formula; symmetry; case; observed; functional; remark; result
C5FeO5; C2/c; pressure: 2 GPa; -; rVV10; -; calculated band gap E_g 3.26 eV
manganese tungsten oxide (Mn3WO6); R-3; -; -; Hartree-Fock; not the ground state; magnetic moment per atom 1.50 μB per atom
intermetallic Li8Cu; C2/m; at the lattice parameters of Ag8Cu; -; MS-B86bl; -; density of states N(E) averaged over approximately E_F ± 0.2 eV 0.413 states/eV per atom
yttrium tantalum oxide (YTaO4); P-4m2; -; YTaO4 (M' monoclinic, P2/c): formation enthalpy = -2067 kJ/mol, or -3.571 eV/atom (powder, 298 K, oxide melt solution calorimetry with literature oxide enthalpies); SevenNet-0 (machine-learned potential); -; formation energy per atom -3.06 eV atom⁻¹
ThRhAs; F-43m; on the lattice of ThRhSb; -; DFT-r2SCAN; -; "ν_VRH 0.370; isotropic aggregate V_P 3.521 km/s; v_t (polycrystal) 1.600 km/s; Debye temperature from elastic wave velocities 183.3 K"
CsCl-type CoFe; -; (110) in-plane biaxial strain of +4.5%; -; DFT (LDA); -; "orbital contribution to the magnetic moment of the most magnetic element 0.055 μ_B; E(ε) − E(0) 50.46 meV/atom; ⟨σ_∥⟩ (tension positive) 15.52 GPa"
CrFe2Ru; I4/mmm; -; -; WC; doubtful; "density of states N(E) averaged over approximately E_F ± 0.2 eV 1.071 states/eV per atom; average electron speed at the Fermi level 3.476 10⁵ m/s; electron spin polarization in an energy window around E_F -41.25 %; maximum local spin moment 1.074 μ_B"
Fe2SiGe; P21; -; -; DFT-PBEsol; -; "a 4.506 Å; unit-cell parameter b 4.505 Å; c-axis lattice parameter 4.512 Å; mass density 7.702 g/cm³; avg. NN distance r_NN 2.302 Å; conventional-cell β 90.64 deg"
intermetallic NiAl3; Pmmm; -; -; DFT-PBEsol; -; lowest Γ-point phonon frequency excluding acoustic modes (imaginary reported as negative) 134.4 cm-1
potassium niobium oxide (K3NbO4); I-42m; -; -; DFT-r2SCAN; -; "elastic stiffness constant C33 43.40 GPa; elastic stiffness constant C44 13.47 GPa; ν_VRH 0.370; isotropic aggregate V_P 4.343 km/s; v_t (polycrystal) 1.971 km/s; Debye temperature from elastic wave velocities 237.2 K"
BiSeI; P21/m; -; -; SevenNet-l3i5+D3(BJ) (machine-learned potential); -; lowest Γ-point phonon frequency excluding acoustic modes (imaginary reported as negative) 36.11 cm-1
intermetallic Pt2Ga5; R-3m; -; -; BEEF-vdW; doubtful: it includes the strain energy of another functional's geometry; formation energy per atom -0.39 eV atom⁻¹